Calculated properties

crystal & space group & system & experimental value & theory & remark & result \\
\hline
Mn2BiBr & P3m1 & - & - & DFT-PBE & - & mass density 6.625 g/cm3; mean nearest-neighbour distance 2.873 Å; a 4.189 Å; unit-cell edge length c 6.577 Å; average Br-site bond length (6 nearest neighbors) 3.040 Å \\
SnC2O6 & C2 & - & - & DFT-PBEsol & - & electron effective mass m* 0.66 m_0 \\
La2ScGaO6 & P4/mmm & - & - & MACE-MPA-0 (machine-learned potential) & - & mean atomic volume 12.7 A^3/atom \\
Ga5P3As2 & R3m & -3% uniaxial strain along [1-100] & - & DFT-PBE & - & a 3.881 Å; unit-cell edge length c 48.72 Å; mass density 4.547 g/cm3; mean nearest-neighbour distance 2.391 Å; shortest bond length from P to its first coordination sphere 2.377 Å; d_max from P to its first coordination shell 2.404 Å \\
MnZnTe2 & P-4m2 & -1.5% biaxial strain in the (001) plane & - & DFT-PBEsol & - & strain perpendicular to the (001) plane 1.847 % \\
PbSnSTe & R3m & +2.4% biaxial strain in the (11-20) plane & - & revPBE & - & computed bandgap 0.37 eV \\
orthorhombic BaCl2 & Pnma & - & - & DFT-PBEsol & without LO-TO splitting & highest-frequency Γ mode without LO–TO splitting 204 cm⁻¹ \\
ZrNbN2 & P4/mmm & - & - & DFT-PBEsol & - & average DOS within approximately ±0.2 eV of the Fermi level 0.442 states/eV per atom \\
Pt6PbSb & P4/mmm & +0.75% uniaxial strain along [110] & - & PET-OMat-S (machine-learned potential) & - & strain energy 0.199 meV/atom; uniaxial normal stress (compression negative) 0.427 GPa \\
macedonite (lead titanium oxide) & - & +1.6% uniaxial strain along [110] & - & DFT-PBE & doubtful & electron effective mass m* 0.81 m_0 \\
iridium & - & - & C44 256 GPa (single crystal, 300 K) & DFT-PBEsol & - & second-order elastic constant C44 279.2 GPa \\
NbSSe & R3m & +1.6% biaxial strain in the (0001) plane & - & PBE+D3(BJ) & - & a 3.413 Å; unit-cell edge length c 18.03 Å; mass density 5.586 g/cm3; mean nearest-neighbour distance 2.518 Å; shortest bond length from S to its first coordination sphere 2.468 Å; d_max from S to its first coordination shell 2.468 Å \\
ordered W0.5Mo0.5Si2 & P2 & - & - & hybrid DFT (HSE06) & - & computed bandgap 0.35 eV \\
NaCuO & P4/mmm & - & - & MACE-MPA-0 (machine-learned potential) & - & incompressibility 56 GPa \\
RbKAl2F8 & Cmmm & - & - & r2SCAN+rVV10 & without LO-TO splitting & highest-frequency Γ mode without LO–TO splitting 676 cm⁻¹ \\
ordered GeS0.5Se0.5 & R-3m & at 0.5 GPa & - & DFT-PBEsol & - & a 3.846 Å; unit-cell edge length c 18.82 Å; mass density 5.295 g/cm3; mean nearest-neighbour distance 2.699 Å \\
gallium(II) sulfide & - & two-dimensional (2D) nanosheet & - & DFT-PBEsol & - & thickness between the outermost atoms 4.654 Å; a 3.585 Å \\
baddeleyite-type titania & - & -1% biaxial strain in the (010) plane & unstrained TiO2 (anatase, I41/amd): band gap 3.3 eV (powder, UV-vis diffuse reflectance) & HSE03 & - & computed bandgap 3.33 eV \\
MgHgPbSe3 & P-6 & - & - & DFT-PBE & - & ΔH_f -0.32 eV/atom \\
ordered In0.5Ga0.5Se0.75Te0.25 & P3m1 & - & - & PET-MAD-S 1.6+D3(BJ) (machine-learned potential) & - & incompressibility 29 GPa \\
NiAg2 & Immm & - & - & EAM (force field) & - & frequency of the lowest Γ-point optical mode (negative values denote imaginary frequencies) 106.3 cm⁻¹ \\
TiBr3 & - & sheet & - & r2SCAN+rVV10 & - & electron affinity 4.92 eV \\
Sn3SeTe2 & P-3m1 & -0.75% biaxial strain in the (0001) plane & - & DFT (r2SCAN) & - & mean atomic volume 30.2 A^3/atom \\
WAl & Imma & - & - & DFT-PBEsol & - & computed bandgap 0.00 eV \\